First-principles data

Measurements on Sr2Nb2O7 (Cmc21) find a volume of 13.58 Å³/atom (diffraction). At the MACE-MPA-0 (machine-learned potential) level, Sr2Nb2O7 (Cmc21) shows a volume of 14.5 Å³ per atom.